Computed values

rhombohedral Nb-Ta-Co-Ag compound NbTaCo3Ag (space group R3m)
functional: r2SCAN+rVV10
remark: doubtful: it includes the strain energy of another functional's geometry
ΔH_f: 0.31 eV atom⁻¹

tetragonal yttrium zinc nitride (Y3ZnN) (space group P4/mmm)
functional: PBEsol
ΔH_f: -0.82 eV atom⁻¹

Ti6NiPt (space group Pm-3), 1 + 1 superlattice
functional: HSE06
remark: doubtful: it includes the strain energy of another functional's geometry
ΔH_f: -0.40 eV atom⁻¹

IrRh2Al3 (space group P4/mmm)
functional: r2SCAN+SOC
remark: doubtful: it includes the strain energy of another functional's geometry
ΔH_f: -1.11 eV atom⁻¹

trigonal Hf6CN (space group P312)
functional: PET-OMAD-S (machine-learned potential)
ΔH_f: -0.78 eV atom⁻¹

trigonal Ru3AsP (space group P3m1), 1/1 superlattice
functional: PBEsol
ΔH_f: -0.29 eV atom⁻¹

hexagonal Y-Lu compound YLu (space group P-6m2), 3/3 superlattice
functional: optB88-vdW
remark: doubtful: it includes the strain energy of another functional's geometry
ΔH_f: 0.01 eV atom⁻¹

orthorhombic dimanganese nitride (space group Pnnm)
functional: SevenNet-0 (machine-learned potential)
ΔH_f: -0.32 eV atom⁻¹

orthorhombic YNi2SiGe (space group Pma2), 2/2 superlattice
functional: PBEsol
ΔH_f: -0.84 eV atom⁻¹

orthorhombic niobium vanadium carbide (NbVC2) (space group Pmmn), 2/2 superlattice
functional: SevenNet-l3i5 (machine-learned potential)
ΔH_f: -0.44 eV atom⁻¹

orthorhombic Co-Ni-Cu compound CoNiCu2 (space group Imm2)
functional: PET-OMat-S (machine-learned potential)
ΔH_f: 0.11 eV atom⁻¹

tetragonal V-Cu-Al-In compound V2Cu2AlIn (space group P4mm), 1/1 superlattice
functional: PBEsol
ΔH_f: -0.09 eV atom⁻¹

monoclinic Li2Se2AsPS2 (space group Pm), 1/1 superlattice
functional: RPA@r2SCAN
remark: doubtful: it includes the strain energy of another functional's geometry
ΔH_f: -0.70 eV atom⁻¹

monoclinic Ca2Sn4Se3S3 (space group P2/m), 1/1 superlattice
functional: LDA
ΔH_f: -1.02 eV atom⁻¹

Ca2AgMg (space group P21/m)
functional: HSE06
ΔH_f: -0.16 eV atom⁻¹

A15 Mo3Si (space group Pm-3n)
functional: LDA
remark: doubtful: it includes the strain energy of another functional's geometry
ΔH_f: -0.36 eV atom⁻¹
lab value: formation enthalpy = -125.2 kJ/mol, or -0.3244 eV/atom (single crystal, 298 K)

monoclinic gallium niobate (space group P2/c)
functional: LDA
remark: doubtful: it includes the strain energy of another functional's geometry
ΔH_f: -2.81 eV atom⁻¹

tetragonal lanthanum scandium gallium carbide (La2ScGaC) (space group P4/mmm)
functional: PET-OMAD-S (machine-learned potential)
ΔH_f: -0.30 eV atom⁻¹

orthorhombic ordered ZrSi0.5Ge0.5 (space group Pmc21), 1/1 superlattice
functional: MS-PBEl
remark: doubtful: it includes the strain energy of another functional's geometry
ΔH_f: -0.90 eV atom⁻¹

tetragonal beryllium aluminum gallium telluride (BeAlGaTe4) (space group I-4), 1/1 superlattice
functional: PET-OMat-S+D3(BJ) (machine-learned potential)
ΔH_f: -0.33 eV atom⁻¹

Cu4Ge2Se3S3 (space group Pmm2), 2 + 2 superlattice
functional: PET-OMAD-S (machine-learned potential)
ΔH_f: -0.30 eV atom⁻¹

hexagonal Ca-Ag compound CaAg2 (space group P6/mmm)
functional: r²SCAN
ΔH_f: -0.25 eV atom⁻¹
lab value: CaAg2 (KHg2 type, Imma): formation enthalpy = -72.31 kJ/mol (solution calorimetry)

orthorhombic mercury tin selenide (HgSnSe) (space group Cmme)
functional: PET-OMat-S (machine-learned potential)
ΔH_f: -0.27 eV atom⁻¹

monoclinic Ca2Mn2SbAsH2 (space group P21/m), 2/2 superlattice
functional: r²SCAN
remark: not the ground state; doubtful: it includes the strain energy of another functional's geometry
ΔH_f: -0.57 eV atom⁻¹